Calculated properties

* HfZrNbTe6 (No. 156): r²SCAN+rVV10 (remark: without LO-TO splitting) highest zone-center phonon frequency 238 cm⁻¹
* AlVO4 (No. 12): SevenNet-l3i5 (machine-learned potential) volume 11.5 Å³ per atom
* AuInSSe (No. 24): DFT (r2SCAN) (remark: doubtful: this method may have relaxed the cell to another structure than the given one) hole mass (harmonic mean over directions) 1.409 m_e, shear modulus (Hill average) 12.71 GPa, Young's modulus (Hill average) 34.58 GPa
* NaAgCl2 (P-4m2): DFT-PBEsol static dielectric constant 4.9
* hexagonal Mn3Ge (P63/mmc): DFT (r2SCAN) lattice constant a 5.452 Å, lattice constant c 4.384 Å, density 6.989 g/cm³, mean distance to the nearest neighbour 2.687 Å, shortest distance from Ge to its first shell of neighbours 2.687 Å, longest distance from Ge to its first shell of neighbours 2.726 Å [expt.: a = 5.36, c = 4.32 Å (hexagonal DO19)]
* MgVO3 (No. 63), uniaxial [001] strain of -3%: DFT (r2SCAN) volume 13.6 Å³ per atom [expt.: unstrained MgVO3 (Cmmm): volume 13.88 Å³/atom (diffraction)]
* Ag2CuIn (No. 25): DFT-PBEsol calculated band gap 0.00 eV
* CdSbO2F (No. 11): rVV10 hole mass (harmonic mean over directions) 0.948 m_e
* CuAl5 (No. 2), at the lattice parameters of AgAl5: DFT-PBEsol resistivity at 300 K 7.5 μΩ cm
* Cu2ZnSnSeTe3 (No. 8), (001) in-plane biaxial strain of +1%: DFT-PBEsol (remark: without LO-TO splitting) highest zone-center phonon frequency 200 cm⁻¹
* Zn2SnPbSb4 (No. 82), at 1.5 gigapascals: hybrid DFT (HSE06) volume 31.4 Å³ per atom
* ScGa2AlO6 (No. 12): MACE-MPA-0+D3(BJ) (machine-learned potential) (remark: doubtful: the cell is unstable against strain in DFT) shear modulus (Hill average) 79.58 GPa, Young's modulus (Hill average) 208.4 GPa, Poisson's ratio (Hill average) 0.310, longitudinal speed of sound in a polycrystal 7.603 km/s, transverse speed of sound in a polycrystal 3.993 km/s, elastic Debye temperature 612.5 K
* Zr3NiN (Cmcm): DFT (r2SCAN) calculated band gap 0.00 eV
* Ir2RhCu (No. 119), at the lattice parameters of Ir2RhPt: r²SCAN-L density of states within about 0.2 eV of the Fermi level 1.106 states/eV per atom, mean Fermi velocity 3.427 10⁵ m/s
* CsCdSbCl6 (P312): DFT-PBEsol formation energy -1.28 eV per atom
* Na2H2I3Br (No. 42): DFT (r2SCAN) density 3.719 g/cm³, mean distance to the nearest neighbour 2.214 Å, lattice constant a 7.834 Å, lattice constant b 10.90 Å, lattice constant c 10.64 Å, mean distance from the Na site to its 8 nearest neighbours 3.431 Å
* BeCu2GeSe4 (No. 82): DFT-PBEsol highest zone-centre vibration of the computed cell 481.5 cm⁻¹
* ZnHfS2O (No. 9): vdW-DF3-opt2 volume 17.4 Å³ per atom
* AuS2I (No. 20): HSE06+D3 density 5.439 g/cm³, mean distance to the nearest neighbour 2.238 Å, lattice constant a 8.595 Å, lattice constant b 12.41 Å, lattice constant c 4.442 Å, mean distance from the I site to its 2 nearest neighbours 2.742 Å
* Be3HgTe4 (P-43m), -1.5% biaxial strain in the (110) plane: B3PW91 calculated smallest direct gap 2.055 eV
* TiIrAl3 (No. 156): hybrid DFT (HSE06) density of states within about 0.2 eV of the Fermi level 0.426 states/eV per atom, shear modulus (Hill average) 69.03 GPa, Young's modulus (Hill average) 178.2 GPa, elastic constant C11 246.8 GPa, elastic constant C12 119.5 GPa, elastic constant C13 69.28 GPa
* Be2Cd2Se3S (Cm): DFT (r2SCAN) mean distance from the Cd site to its 4 nearest neighbours 2.603 Å
* ordered BeSe0.75S0.25 (No. 38): PET-OMAD-S (machine-learned potential) volume 17.0 Å³ per atom
* SrAg2S2 (No. 141), uniaxial [110] strain of -2%: M08-SO calculated smallest direct gap 4.732 eV